According to PBEsol+DMFT, manganese titanium fluoride (MnTiF₆) in Fm3̄m (-1.5% biaxial strain in (111), no Poisson relaxation) has a theoretical electronic band gap of 4.47 eV.
According to DFT (LDA), orthorhombic AgInS₂ has a theoretical electronic band gap of 0.32 eV. Measurements on AgInS2 (Pna21) find a band gap of 1.98 eV (300 K, polarized electroreflectance).